Calculations on the (1 1 0) facet of chalcopyrite MgSnAs$_2$ with DFT (r2SCAN) (remark: on (110), with the saddle 0.38 eV below the gas) yield a ΔE‡_diss from H$_2$O(g) (r²SCAN) of 0.00 eV.
Calculations on InGa$_3$(BO$_3$)$_4$ (#155) with G0W0 with spin-orbit coupling yield a calculated electronic band gap of 5.38 eV.
Calculations on BaZn$_3$Al$_2$ (#63) with DFT (r2SCAN) yield an average volume per atom of 20.5 Å3/atom.
With hybrid DFT (HSE06), we obtain for TeO$_3$ (#11) a calculated electronic band gap of 2.80 eV. When TeO3 (VF3-type rhombohedral (phase I, beta-TeO3), R-3c) is measured, the band gap is 3.25 eV (powder).
With the study of a defect (r2SCAN+rVV10, against HSE06's band edges), we obtain for interstitial H in BeSiB2As4 (I-4) a mid-gap defect formation energy in the most favourable chemical-potential limit of 2.41 eV.
With DFT (r2SCAN), we obtain for a neutral Ag vacancy in Ag3Hg(AsO4)Te (P213) (Ag-rich) an energy of formation of 1.25 eV.
With DFT (r2SCAN), we obtain for Ta2W2Co2PbSn (Cmcm) a formation energy of -0.01 eV per atom.
With DFT (r2SCAN), we obtain for the (0 1 0) facet of V$_3$O (#12) an E$_{surf}$ of 2.10 J/m^2.
With DFT (r2SCAN), we obtain for the (-1 1 1) facet of In$_7$GaGe$_7$O$_{24}$(CO$_4$) (#1) an E$_{surf}$ of 1.05 J/m^2.
Calculations on NaSr$_3$Hf$_2$Ta$_3$N$_{10}$ (#1) with DFT (r2SCAN) yield a formation energy of -1.40 eV per atom.
Calculations on CaTi$_4$Sn$_3$O$_{12}$ (#99) with DFT (r2SCAN) yield a crystal density of 4.86 g/cm³, an energy above the convex hull of competing phases of 67 meV per atom and a cohesive energy (E$_{coh}$) of 5.95 eV per atom.
Calculations on SnV$_2$O$_7$ (#205) with r2SCAN+U+rVV10 yield a crystal density of 3.32 g/cm³ and an energy above the convex hull of competing phases of 37 meV per atom.
With DFT (r2SCAN), we obtain for BiGaO$_3$ (#167) a formation energy of -1.60 eV per atom.
With DFT (r2SCAN), we obtain for ThGe (#63) an average volume per atom of 27.3 Å3/atom. Experimentally, ThGe (Fm-3m) has a volume of 27.45 Å³/atom (diffraction).
With r2SCAN+U, we obtain for Mg$_{15}$TiV$_4$O$_{20}$ (#11) an average volume per atom of 9.5 Å3/atom.
With DFT (PBEsol), we obtain for Al$_2$Hf$_2$O$_7$ (#227) a shear modulus of 138 GPa and an elastic modulus of 348 GPa.